* Ga6Al2NP7 in No. 6, (100) biaxial strain, ε = -1.6%: MACE-MPA-0+D3(BJ) (machine-learned potential) average volume per atom 18.6 Å^3/atom
* Li2AgPb in No. 216: PBEsol average volume per atom 18.2 Å^3/atom [experiment: volume = 18.61 Å³/atom (diffraction)]
* Ga3AsP2O12 in No. 5, (001) biaxial strain, ε = -1.6%: r2SCAN average volume per atom 12.8 Å^3/atom
* CoNi2Si6 in No. 164, (0001) biaxial strain, ε = -4.5%: PBE average volume per atom 12.3 Å^3/atom
* Ta3Al3C5 in No. 194: PBEsol average volume per atom 11.0 Å^3/atom
* titanium(IV) oxide in No. 227: SevenNet-l3i5 (machine-learned potential) average volume per atom 24.8 Å^3/atom [experiment: TiO2 (P42/mnm): volume = 10.41 Å³/atom (diffraction)]
* MnCo3PbGa3 in No. 146: PBEsol average volume per atom 13.9 Å^3/atom
* BaCd2P2 in No. 164: r2SCAN average volume per atom 25.8 Å^3/atom
* Zn6SSe5 in R3: optB88-vdW average volume per atom 23.4 Å^3/atom
* hafnium(IV) sulfide in No. 227, (111) biaxial strain, ε = +1%: PET-MAD-S 1.6+D3(BJ) (machine-learned potential) average volume per atom 23.0 Å^3/atom
* MgZn3O4 in No. 25, (001) biaxial strain, ε = +1.5%: PBE average volume per atom 12.4 Å^3/atom
* disodium metasilicate in No. 36: MACE-MPA-0 (machine-learned potential) average volume per atom 13.4 Å^3/atom [experiment: volume = 12.58 Å³/atom (diffraction)]
* ZrTiSe4 in No. 10, (100) biaxial strain, ε = -1.5%: LDA average volume per atom 21.4 Å^3/atom [experiment: unstrained ZrTiSe4 (P2/m): volume = 23.13 Å³/atom (diffraction)]
* Ti2Ga in No. 194, P = 7.5 GPa: LDA average volume per atom 14.3 Å^3/atom [experiment: Ti2Ga (P63/mmc) at ambient pressure: volume = 16.15 Å³/atom (diffraction)]
* lead titanium oxide in No. 38: CHGNet 0.3.0 (machine-learned potential) average volume per atom 13.0 Å^3/atom [experiment: PbTiO3 (P4mm): volume = 12.63 Å³/atom (diffraction)]
* cubic calcium titanium trioxide: vdW-DF-cx average volume per atom 11.5 Å^3/atom [experiment: CaTiO3 (Pnma): volume = 11.18 Å³/atom (diffraction)]
* silicon(IV) oxide in No. 1, (001) biaxial strain, ε = -1.2%: non-SCC DFTB (tight binding) average volume per atom 15.9 Å^3/atom [experiment: unstrained SiO2 (P1): volume = 14.74 Å³/atom (diffraction)]
* SiGe in No. 8, (010) biaxial strain, ε = +0.8%: PBE average volume per atom 22.4 Å^3/atom
* Cd2CuGeO4 in No. 8: SevenNet-0 (machine-learned potential) average volume per atom 14.3 Å^3/atom
* WTiSSe3 in No. 156, (0001) biaxial strain, ε = +3%: GFN1-xTB (tight binding) average volume per atom 19.1 Å^3/atom
* Cd2Hg2SSeTe2 in Pmm2: PBE average volume per atom 32.4 Å^3/atom
* SnGe4S2Se3 in No. 160: r²SCAN+rVV10 average volume per atom 22.8 Å^3/atom
* L12 Ni3Ge: PET-OMat-S (machine-learned potential) average volume per atom 11.4 Å^3/atom
* GeSi5 in No. 156, (0001) biaxial strain, ε = +1%: GFN1-xTB (tight binding) average volume per atom 22.7 Å^3/atom
* Au2CuSn3 in Cm, -3% biaxial strain in the (010) plane: r2SCAN average volume per atom 21.0 Å^3/atom
* Al2NP in No. 115: PBE+D3(BJ) average volume per atom 14.7 Å^3/atom
* TiCrP in No. 189: r2SCAN average volume per atom 12.7 Å^3/atom [experiment: volume = 12.96 Å³/atom (diffraction)]
* Cd3BiNAs2 in P-6m2, at 1.5 GPa: LDA average volume per atom 24.7 Å^3/atom
* copper antimony diselenide in No. 166: PBEsol average volume per atom 20.6 Å^3/atom
* InGa2N2As in No. 156, P = 6 GPa: PET-OMat-S (machine-learned potential) average volume per atom 15.4 Å^3/atom
* vanadium trioxide in No. 166: PET-OMAD-S (machine-learned potential) average volume per atom 18.0 Å^3/atom [experiment: V2O3 (R-3c): volume = 9.91 Å³/atom (diffraction)]
* WMoGe2Si2 in No. 12, (010) biaxial strain, ε = -1.5%: PBEsol average volume per atom 13.8 Å^3/atom